Computed values

trigonal SrCu₂GeS₄ (space group P3₂21, No. 154) by HSE → atomic volume 21 Å3/atom; vs measured: SrCu2GeS4 (P32): volume 20.81 Å³/atom (diffraction)
trigonal NiIr₂Si₂ (space group P-3m1, No. 164) by HSE → atomic volume 13 Å3/atom